Computed values

Formula & Space group & Functional & Atomic volume [Å^3/atom] & measured \\
\hline
Zr2W7Cu3 & P4/mmm, No. 123 & r2SCAN & 15.9 & - \\
LiAgZnSnTe4 & I-4, No. 82 & r2SCAN+rVV10 & 31.1 & - \\
Bi6Cu5O12 & P-1, No. 2 & PBEsol & 15.5 & - \\
Y2C3Te & C2/m, No. 12 & r2SCAN+rVV10 & 22.6 & - \\
Th3Ni3Sb4 & I-43d, No. 220 & r2SCAN+rVV10 & 22.0 & - \\
BeSe & C2/m, No. 12 & r2SCANh & 19.5 & - \\
CaSn3F12 & P-1, No. 2 & r2SCAN & 16.5 & - \\
V4InB4 & Immm & r2SCAN & 10.6 & - \\
Mn3Pt4Al & P4/mmm, No. 123 & r2SCAN & 14.6 & - \\
RbK3Lu3HfO7N & Pmn21, No. 31 & r2SCAN+rVV10 & 15.1 & - \\
BiScO3 & C2/c & r2SCAN & 13.8 & BiScO3 (C2): volume 13.73 Å³/atom (diffraction) \\
Ga16Al15Si2As31 & R3m, No. 160 & r2SCANh & 22.6 & - \\
LuNi & Pnma, No. 62 & r2SCAN & 18.4 & - \\
NiRh3SbO8 & R-3m, No. 166 & r2SCAN+U & 11.7 & - \\
Y6VO12 & R-3, No. 148 & r2SCAN & 13.1 & - \\
La16Ni7CoO32 & P2/m, No. 10 & r2SCAN+U & 13.7 & - \\
Al2SeO6 & P42/mnm, No. 136 & r2SCAN & 8.9 & - \\
Mg4Hf2C & P-3m1, No. 164 & r2SCAN & 20.1 & - \\
PbTiI6 & P-3m1, No. 164 & r2SCAN+rVV10 & 44.6 & - \\
wurtzite BeO & P63mc, No. 186 & r2SCAN+U & 6.8 & volume 6.90 Å³/atom (diffraction) \\
Ti24N31 & C2/m & r2SCAN & 10.5 & - \\
BaZn3Al2 & Pnma, No. 62 & r2SCAN & 20.5 & - \\
RbLi11TaSb3S16 & P-1, No. 2 & r2SCAN+rVV10 & 23.0 & - \\
Mg5Mo6O15 & I-4m2, No. 119 & r2SCAN & 10.8 & - \\